{"formula": "RhTe₃", "sg": "#12", "xc": "r2SCAN+D4", "ΔH_f [eV/atom]": -0.3}
{"formula": "Sn₄O(PO₄)₂", "sg": "#82", "xc": "an independent-particle absorption spectrum (r2SCAN, shifted to HSE06's gap)", "birefringence at 589 nm": 0.033, "refractive index n (λ = 589 nm)": 2.05, "computed energy of the absorption threshold above the fundamental gap [eV]": 0.18}
{"formula": "NaVMoO₆", "sg": "#8", "xc": "DFT (r2SCAN)", "net magnetic moment μ [μ_B/atom]": 0.0}
{"formula": "BaLaPt₄Ge₄", "sg": "#6", "xc": "DFT (r2SCAN)", "net magnetic moment μ [μ_B/atom]": 0.0}
{"formula": "BaBiS₂F", "sg": "#11", "xc": "r2SCAN+rVV10", "E_hull (compound itself excluded from the hull) [meV per atom]": 16}
{"formula": "Ca₃Cu₂N₃", "sg": "#139", "xc": "DFT (r2SCAN)", "ΔH_f [eV/atom]": -0.7}
{"formula": "LuPdGa₂", "sg": "#63", "xc": "DFT (r2SCAN)", "mass per unit volume [g cm⁻³]": 9.91, "E_hull (compound itself excluded from the hull) [meV per atom]": -33, "atomisation energy per atom [eV/atom]": 4.34, "DOS at the Fermi level [per eV per atom]": 0.34}
{"formula": "fluorite-type CoSi₂", "sg": "#225", "xc": "DFT (PBEsol)", "mean atomic volume [Å^3/atom]": 12, "measured": "volume 12.87 Å³/atom (diffraction)"}
{"formula": "CsP₂", "sg": "#11", "xc": "r2SCAN+rVV10", "mean atomic volume [Å^3/atom]": 36}
{"formula": "LiC2O2", "sg": "I4/m", "xc": "DFT (r2SCAN)", "ΔH_f [eV/atom]": -1.1}
{"formula": "SrMo2O6", "sg": "Fm-3m", "xc": "DFT (r2SCAN)", "lowest plasma energy E_p over electric-field directions [eV]": 5.21, "flat-surface absorptance averaged over the solar spectrum [%]": 34, "−ε′/ε″ (633 nm)": 4.69, "reflectance R at λ = 633 nm [%]": 82, "visible light transmission (VLT) at 10 nm film thickness [%]": 96, "absolute reflectance anisotropy between polarizations at 633 nm [points]": 0}
{"formula": "RuBi4I2", "sg": "I4/m", "xc": "r2SCAN+rVV10", "separation ΔE between the top valence band and the next lower band at the hole band edge [eV]": 0.64, "smallest vertical gap to the next band up among states near the conduction band edge [eV]": 0.00, "minimum splitting between the top two valence bands near the VBM [eV]": 0.16, "average effective mass of the heavier carrier [m₀]": 3.46}
{"formula": "TcRh₂", "sg": "#166", "xc": "DFT (PBEsol)", "resistivity ρ at 300 K [μΩ cm]": 11}
{"formula": "LaAu2Al2", "sg": "I4/mmm", "xc": "DFT (PBEsol)", "ΔH_f [eV/atom]": -0.8}
{"formula": "TlRaLaF₆", "sg": "#107", "xc": "DFT (r2SCAN)", "ΔH_f [eV/atom]": -3.7}
{"formula": "SrNiCo₂O₆", "sg": "#162", "xc": "r2SCAN+U", "mass per unit volume [g cm⁻³]": 4.98, "E_hull (compound itself excluded from the hull) [meV per atom]": 13}